Simulation summary

Crystal  Symmetry  Case  Theory  Remark  Result  measured
K2ReI6 (dipotassium hexaiodorhenate)  Fm-3m  -  PBE  -  heat of formation -0.75 eV per atom  -
Ta2O5  Pmmn  -1.5% uniaxial strain along [001]  PBEsol  -  largest Ta–ligand distance in the first coordination shell 2.203 Å; mean lateral strain ε_lat 0.121 %  -
PbSrZr2O6  Fm-3m  -  SevenNet-0 (machine-learned potential)  -  vL (polycrystal) 6.408 km s⁻¹; transverse sound velocity vt of the polycrystalline aggregate 3.489 km s⁻¹; θD from elastic constants 471.4 K  -
NiAl (nickel monoaluminide)  R-3m  +1.5% biaxial strain parallel to (0001)  PBE  -  electronic DOS in a window of about ±0.2 eV centered on the Fermi energy 0.408 states/eV per atom; mean Fermi speed 6.322 10⁵ m/s; strain energy Es 5.212 meV per atom; average of the two in-plane principal stresses (tension taken as positive) 4.190 GPa  -
Y11Co4Bi9  Cmmm  -  PBE  -  heat of formation -0.49 eV per atom  -
KInTi2O6  P4/mmm  external pressure of 5 GPa  PBEsol  -  electron band mass 1.13 m_e  -
LaSb2FeO6  R3  -  PET-OMat-S (machine-learned potential)  doubtful: it relaxed to a cell whose proportions differ from the given one's by over 8%  lowest zone-centre optic mode frequency (negative when imaginary) 41.01 cm⁻¹  -
Sn4S3Se3Te2  P3m1  on the lattice of Mo4S3Se3Te2  PBE+D3(BJ)  -  average nearest-neighbor distance 2.689 Å; average nearest-neighbor distance at the 6-coordinate Sn site 2.784 Å  -
TaNb5C5  Cm  -  PBE  -  volume per atom 12.2 Å³ per atom  -
MgBi  P-6m2  -1% biaxial strain parallel to (0001)  PBEsol  -  lattice strain Δd/d0 of the (0001) planes 1.056 %  -
ordered CdSe0.25Te0.75  P-4m2  -  r2SCAN  -  calculated smallest direct gap 1.025 eV  -
HfNb2MoN4  Cm  ε_[001] = -0.75%, uniaxial  PET-MAD-S 1.6 (machine-learned potential)  -  volume per atom 10.6 Å³ per atom  -
GaP  P63mc  at 10 GPa  r2SCAN+D4  -  total (electronic + ionic) dielectric constant 10.3  GaP (zincblende, F-43m) at ambient pressure: static permittivity 11.1 (298 K)
InGa4AlP6  R3  -  MACE-MPA-0 (machine-learned potential)  -  single-crystal elastic constant C44 35.99 GPa; Poisson's ratio from the Hill-averaged bulk and shear moduli 0.285; Vickers hardness (empirical model) 6.094 GPa; vL (polycrystal) 5.919 km s⁻¹; transverse sound velocity vt of the polycrystalline aggregate 3.243 km s⁻¹; θD from elastic constants 384.9 K  -
BaIrAgIn2  I4mm  +1% strain along the [110] axis, no transverse cell relaxation  r2SCAN  -  average nearest-neighbor distance 2.869 Å; shortest Ba–X distance (X in the first shell) 3.501 Å; largest Ba–ligand distance in the first coordination shell 3.869 Å  -
B2 TiCo  Pm-3m  -  PBE  -  single-crystal elastic constant C12 117.9 GPa; single-crystal elastic constant C44 66.91 GPa; maximum site-projected spin moment 0.948 Bohr magnetons; direction-averaged ωp 4.954 eV; bulk resistivity × MFP, directional mean 8.161 10⁻¹⁶ Ω m²; Poisson's ratio from the Hill-averaged bulk and shear moduli 0.319  C12 129 GPa (rectangular parallelepiped resonance), C44 68 GPa (rectangular parallelepiped resonance)
w-boron nitride  -  ε_[11-20] = -2.4%, uniaxial  PET-OMAD-S (machine-learned potential)  -  volume per atom 5.8 Å³ per atom  unstrained BN (F-43m): volume 5.91 Å³/atom (diffraction)
gamma-aluminum trihydride  -  +2% strain along the [100] axis, no transverse cell relaxation  HSE06@PBE  -  calculated band gap 4.18 eV  unstrained AlH3 (R-3c): optical gap 3.72 eV (powder, UV-vis diffuse reflectance absorption edge)
ilmenite-type zinc tin trioxide  -  -  PBEsol  -  heat of formation -1.58 eV per atom  -
MnP-type iron(III) phosphide  Pnma  sheared by +1.12% between the [010] and [001] axes  PW91  -  magnetic moment per atom 0.00 μB/atom  -
ordered Mg0.2Hg0.8S  I-4m2  -  PET-OMat-S (machine-learned potential)  -  heat of formation -0.38 eV per atom  -
CsCl-type CsI  Pm-3m  -  r2SCAN  -  volume per atom 49.1 Å³ per atom  volume 47.62 Å³/atom (diffraction)
R8 Ge  R-3  +3% biaxial strain in the (0001) plane  PET-OMAD-S (machine-learned potential)  -  volume per atom 21.1 Å³ per atom  unstrained Ge (Fd-3m): volume 22.63 Å³/atom (298 K, diffraction)
CoPtSi4  P4/mmm  -  MACE-MPA-0 (machine-learned potential)  without LO-TO splitting  highest phonon wavenumber at q = 0 (without LO–TO splitting) 336 cm⁻¹  -
ordered TiSi0.5Ge0.5  P-6m2  -1.6% biaxial strain parallel to (0001)  PBEsol  -  mean Fermi speed 2.852 10⁵ m/s; strain energy Es 2.866 meV per atom; average of the two in-plane principal stresses (tension taken as positive) -1.304 GPa  -
TaMoSe4  P-6m2  -1.2% biaxial strain parallel to (0001)  LDA  -  volume per atom 19.7 Å³ per atom  -
alpha-SnO  P4/nmm  -1.2% biaxial strain in the (001) plane  rev-vdW-DF2  -  strain energy Es 3.004 meV per atom; average of the two in-plane principal stresses (tension taken as positive) -2.056 GPa  -
Ga5AlN6  R3  ε_[0001] = -0.5%, uniaxial  PBEsol  -  electron band mass 0.20 m_e  -
B4 zinc monoxide  -  -  LDA  -  calculated band gap 0.79 eV  band gap 3.2 eV (wurtzite)
ordered In0.5Ga0.25Al0.25Sb  R3m  -  PBEsol  -  density ρ 5.312 g/cm³; average nearest-neighbor distance 2.713 Å; unit cell dimension a 4.482 Å; unit-cell edge length c 43.85 Å; average nearest-neighbor distance at the 4-coordinate Sb site 2.744 Å  -
Al3NPSb  P3m1  ε_[11-20] = +1.5%, uniaxial  TPSS  -  electronic DOS in a window of about ±0.2 eV centered on the Fermi energy 0.239 states/eV per atom; strain energy Es 0.748 meV per atom; tension-positive uniaxial stress 1.065 GPa  -
MgCdZn2O4  P3m1  -  LDA  -  electron band mass 0.15 m_e  -